We ran r2SCAN+rVV10 on TiSi2O6 (P-31m) and found that its V/N is 8.6 Å³ per atom. We ran DFT-PBEsol on Ca₄AuCu (#97) and found that its V/N is 27.9 Å³ per atom. We ran DFT-r2SCAN on TaIr₂B₄ (#71) and found that its V/N is 9.7 Å³ per atom. We ran DFT-PBEsol on NaGeCl₃ (#161) ((0001) biaxial strain, ε = +1.5%) and found that its V/N is 27.6 Å³ per atom. We ran DFT-HSE06 on PtNi₇ (#225) (remark: doubtful) and found that its V/N is 11.9 Å³ per atom. When SnZnSeTe (#31) is calculated with r2SCAN+rVV10, the V/N is 29.9 Å³ per atom. We ran DFT-PBEsol on Ca2MgTe3 (Cmcm) and found that its V/N is 36.0 Å³ per atom. When InB2N3 (P3m1) is calculated with DFT-PBEsol, the V/N is 8.7 Å³ per atom. When Cs₂Na₂Mg₄As₃P (#107) is calculated with SCAN+rVV10, the V/N is 28.1 Å³ per atom. We ran HISS on Fe₃PdC (#221) and found that its V/N is 12.1 Å³ per atom. Experimentally, Cu2O (Pn-3m) has a volume of 12.96 Å³/atom (diffraction). When Cu2O (Cmcm) is calculated with r2SCAN+D4, the V/N is 12.8 Å³ per atom. When Cs₂AgRhCl₆ (#164) ((101̄0) biaxial strain, ε = +1%) is calculated with PET-OMAD-S (machine-learned potential), the V/N is 28.9 Å³ per atom. We ran MACE-MPA-0 (machine-learned potential) on MgCdZn₂O₄ (#119) ((001) biaxial strain, ε = +2%) and found that its V/N is 11.3 Å³ per atom. We ran DFT-HSE06 on ScTiS (#129) and found that its V/N is 18.0 Å³ per atom. When NbRhCo₂ (#123) is calculated with SG4, the V/N is 12.5 Å³ per atom. When MgSnN2 (Cm) is calculated with vdW-DF2, the V/N is 15.0 Å³ per atom.